DFT results

* AgPF6 (space group Fm-3m): HSE06 calculated lowest direct band-gap energy E_dir 5.276 eV
* AlInO8W2 (space group P-3m1): r²SCAN formation enthalpy -2.32 eV per atom
* Cu3Zn (space group P63/mmc): r²SCAN room-temperature resistivity 3.1 μΩ-cm
* eta-Hf3N2 (space group R-3m), at 4.5 GPa: PET-MAD-S 1.6 (machine-learned potential) lowest zone-center optical phonon frequency (negative if imaginary) 106.2 1/cm
* Cd5Se4Te (space group I4/m): MN15-L calculated band gap 0.00 eV [measured: CdSe0.8Te0.2 (alloy, P63mc): band gap 1.56 eV (film, optical absorption)]
* KAlSnO4 (space group I-4): SevenNet-0+D3(BJ) (machine-learned potential) G_Hill 14.71 GPa, E_VRH 38.93 GPa, elastic modulus C11 75.09 GPa, elastic modulus C12 27.40 GPa, elastic modulus C13 29.78 GPa, elastic modulus C33 34.28 GPa
* In2S4Sr (space group I422): r²SCAN direction-averaged hole mass mh (harmonic mean) 0.923 m_e
* MgO4Zn3 (space group Cmmm), -1.6% uniaxial deformation along [100]: TASK calculated band gap 2.94 eV [measured: MgO4Zn3 (alloy, P63mc): band gap 3.83 eV (film, optical absorption)]
* AuCs5O2Se (space group P4/mmm): SevenNet-l3i5 (machine-learned potential) (remark: without LO-TO splitting) highest-frequency Γ mode without LO–TO splitting 534 1/cm
* CaCu (space group Cmcm): HSE06 calculated band gap 0.00 eV
* Al2CaGa2LiZn4 (space group C222): r²SCAN D(E) averaged from about 0.4 eV below to about 0.4 eV above EF 0.346 states/eV per atom, highest zone-center phonon frequency of the computed cell 285.0 1/cm
* Al2SrY (space group Fm-3m): PET-OMat-S (machine-learned potential) G_Hill 23.45 GPa, E_VRH 59.66 GPa, elastic modulus C11 53.53 GPa, elastic modulus C12 38.63 GPa, elastic modulus C44 48.02 GPa, VRH Poisson's ratio 0.272
* TaW4 (space group P-1): r²SCAN D(E) averaged from about 0.4 eV below to about 0.4 eV above EF 0.369 states/eV per atom, highest zone-center phonon frequency of the computed cell 227.8 1/cm
* InPtSi (space group F-43m): r²SCAN formation enthalpy -0.38 eV per atom
* GaN2Sc (space group P2/m), (100) in-plane biaxial strain of -2.4%: PBEsol lowest zone-center optical phonon frequency (negative if imaginary) 103.2 1/cm
* MgPt2Si2Y (space group P-3m1): LDA mean atomic volume 16.7 Å^3/atom
* LaLu2Cu (space group P4mm): HSE12s (remark: without LO-TO splitting) highest-frequency Γ mode without LO–TO splitting 124 1/cm
* SiZr2 (space group I4/mcm): AM05 formation enthalpy -0.87 eV per atom [measured: formation enthalpy -50 kcal/mol (CuAl2 type, 298 K)]
* As2BaCu2Sr (space group P-3m1), lattice fixed to that of BaSrPt2As2: r²SCAN mean nearest-neighbour (NN) spacing 2.788 Å, average nearest-neighbor distance at the 3-coordinate Cu site 2.480 Å
* D0a Cu3Ti, -0.5% uniaxial deformation along [100]: LDA D(E) averaged from about 0.2 eV below to about 0.2 eV above EF 0.666 states/eV per atom
* MoV4Zr (space group F-43m): GAM D(E) averaged from about 0.2 eV below to about 0.2 eV above EF 1.774 states/eV per atom, G_Hill 32.01 GPa, E_VRH 90.42 GPa, elastic modulus C11 197.7 GPa, elastic modulus C12 158.7 GPa, elastic modulus C44 44.63 GPa
* As2GeMg (space group I-42d), at 1.5 GPa: PBEsol (remark: without LO-TO splitting) highest-frequency Γ mode without LO–TO splitting 299 1/cm
* AlC2MgW4 (space group P-6m2): r2SCAN+SOC D(E) averaged from about 0.2 eV below to about 0.2 eV above EF 0.496 states/eV per atom
* Ca4F4SeTe (space group Cmmm): PBEsol (remark: doubtful: it relaxed to a cell whose proportions differ from the given one's by over 8%) εs 17.0
* AgCu3Pd2 (space group P4/mmm): r2SCAN+SOC formation enthalpy -0.07 eV per atom
* YNiAl5 (space group P4/mmm): r²SCAN room-temperature resistivity 11.2 μΩ-cm
* AgCuS4Tl2 (space group I-42m): PBEsol formation enthalpy -0.21 eV per atom
* BCaKN2 (space group I-4m2): EV93 mean electronic dielectric constant ε∞ 2.930, long-wavelength refractive index n∞ averaged over polarisation directions 1.712
* AgBr6Ca2Li (space group R3), +1.5% uniaxial deformation along [1-100]: PBEsol strain-induced change in total energy 0.417 meV/atom, σ (uniaxial, tension positive) 0.320 GPa
* CuNi6Ta (space group P-6m2): PBEsol incompressibility 228 GPa
* Sc4As3N (space group Pm-3m): r2SCAN-L mean atomic volume 18.4 Å^3/atom
* Ca4SSe3 (space group Cmmm), -3.6% biaxial strain in the (001) plane: PBEsol mean atomic volume 23.3 Å^3/atom